Computed values

Q: What does PBE+D4 give for Ga₂AlSb₃ (1 0 0) (I4̄m2) (d_slab = 8.8 Å)?
A: The electron affinity is 3.99 eV.

Task: estimate the DFT-PBE result for As on the S site (As_{S}) (site 2 of 5) in ordered Hg₀.₄Zn₀.₆S (Cm) (1 out of 15) (remark: doubtful: it includes the strain energy of another functional's geometry).
Answer: substitution energy 2.21 eV

Task: estimate the PBEsol+D3(BJ) result for the neutral Mg vacancy (V_{Mg}) in ordered Mg₀.₅Zn₀.₅O (Pmn2₁) (in-plane biaxial strain of +0.8%, (001) orientation (parent hexagonal {0001}), 32-atom simulation cell).
Answer: net spin moment of the cell 2 μB and largest spin moment on one atom 0.488 μB

Q: What does PBE+D3(BJ) give for GaAlNAs (P3m1)?
A: The density of states within about 0.4 eV of the Fermi level is 0.106 states/eV per atom.

Task: estimate the RPBE result for a sheet of HfSSe (P3m1) (1 layer).
Answer: ionization potential 5.66 eV

Task: estimate the DFT-PBE result for wurtz-stannite Li₂CdSnS₄.
Answer: calculated widest gap near the Fermi level 1.925 eV and calculated gap between filled and empty levels 1.925 eV
When Li2CdSnS4 (Pmn21) is measured, the band gap is 3.26 eV (powder, diffuse reflectance).

Task: estimate the DFT-PBE result for CoAgSn₂ (1 0 0) (Pmn2₁) (d_slab = 3.9 Å).
Answer: work function 3.95 eV

Q: What does LAK give for h-MgO (112̄0) (d_slab = 10.5 Å) (remark: doubtful: it includes the strain energy of another functional's geometry)?
A: The surface energy is 1.37 J/m².
In experiments on MgO (Fm-3m), the mean surface energy is 1 J/m² (298 K).

Task: estimate the DFT-PBE result for CSi₂ (1 1 0) (Imma) (d_slab = 7.6 Å).
Answer: density of states within about 0.2 eV of the Fermi level 0.203 states/eV per atom

Q: What does DFT-PBEsol give for NbAs₂ (1 0 0) (C2/m) (d_slab = 16.3 Å)?
A: The mean distance to the nearest neighbour is 2.605 Å, the distance between the film's outermost nuclei is 14.54 Å and the shortest distance between two atoms is 2.472 Å.

Task: estimate the DFT-PBE result for Sr5P3O12 (P-1).
Answer: calculated band gap 0.00 eV

Q: What does DFT (LDA) give for Sc2Pb4NbBiO12 (Pmm2) (remark: doubtful: it includes the strain energy of another functional's geometry)?
A: The energy of mixing from ScPb2NbO6 and ScPb2BiO6 in the Amm2 structure is 0.501 meV/atom.

Q: What does DFT-HSE06 give for a nanosheet of Pb₂SO?
A: The electron affinity is 2.73 eV.

Q: What does DFT-PBEsol give for ordered Na₀.₅Li₀.₅CaHSiO₄ (P1)?
A: The mean distance from Li to its 6 nearest neighbours is 2.291 Å.

Q: What does DFT (LDA) give for a sheet of orpiment (As2S3) (P21/c) (2 layers)?
A: The ionization potential is 6.05 eV.

Q: What does DFT-r2SCAN give for ordered In₆P₃As₁.₅Sb₀.₅Bi (P1)?
A: The calculated band gap is 0.00 eV.

Task: estimate the DFT-PBE result for ordered SnGe₀.₅Si₃.₅C (Cm).
Answer: volume 19.3 Å³ per atom

Task: estimate the DFT-PBEsol result for the neutral In vacancy (V_{In}) (6-fold site) in Ni₂In₃ (P3̄m1) (30-atom simulation cell).
Answer: density of states within about 0.4 eV of the Fermi level 0.403 states/eV per atom

Task: estimate the DFT-PBEsol result for β-Mn-type Mo₃Al₂C.
Answer: formation energy -0.21 eV per atom

Q: What does PET-OMat-S (machine-learned potential) give for Pb₄SnSe₄Te (112̄0) (R3m) (d_slab = 4.3 Å)?
A: The surface energy is 0.17 J/m².

Task: estimate the HSE06@PBE result for the (010) surface of NaLiSb2Se4 (Cm) (8.6 Å film).
Answer: ionization potential 5.09 eV

Q: What does DFT-PBE give for the (0 0 1) surface plane of guanajuatite (Bi₂Se₃) (d_slab = 11.4 Å)?
A: The surface energy is 0.18 J/m².

Q: What does DFT (LDA) give for neutral antisite Ga on the As sublattice (Ga_{As}) in Ga₃PAsSb (P3m1) (24-atom simulation cell)?
A: The density of states within about 0.4 eV of the Fermi level is 0.209 states/eV per atom.

Task: estimate the MACE-MPA-0 (machine-learned potential) result for the (11-20) surface of MoP (P-6m2) (6.4 Å film).
Answer: surface energy 2.29 J/m²

Q: What does DFT-PBEsol give for Si on the Al site (Si_{Al}) in ordered CuIn₀.₅Al₀.₅O₂ (P3̄m1) (1 out of 4) (remark: doubtful: it includes the strain energy of another functional's geometry)?
A: The substitution energy is 2.83 eV.

Task: estimate the PET-MAD-S 1.6 (machine-learned potential) result for WPb₂ (0001) (P6₂22) (d_slab = 5.1 Å).
Answer: surface energy 0.44 J/m²

Q: What does DFT (LDA) give for the (11-20) surface of CdHgTe2 (P3m1) (9.2 Å film)?
A: The ionization potential is 5.41 eV.

Q: What does DFT-PBE give for the (110) surface of CoNiAl2 (Pmm2) (8.7 Å film)?
A: The mean distance to the nearest neighbour is 2.420 Å, the distance between the film's outermost nuclei is 6.829 Å and the shortest distance between two atoms is 2.375 Å.

Q: What does SevenNet-l3i5 (machine-learned potential) give for the neutral Y vacancy (V_{Y}) in LiYCu₄ (F4̄3m) (24-atom cell, μ_i = μ_i(pure element))?
A: The formation energy is 1.69 eV.

Q: What does BLYP+U give for a slab model of the (110) surface of ZnS (approximately 10 Å thick, with Te on the outermost S sites)?
A: The electron affinity is 2.97 eV.

Task: estimate the DFT-PBEsol result for eta-AuSn₄ (1 1 0) (Ccce) (d_slab = 8.6 Å).
Answer: density of states within about 0.2 eV of the Fermi level 0.459 states/eV per atom

Q: What does DFT (LDA) give for P on the Te site (P_{Te}) (site 2 of 2) in mitrofanovite Pt₃Te₄ (1 out of 16)?
A: The density of states within about 0.4 eV of the Fermi level is 0.365 states/eV per atom.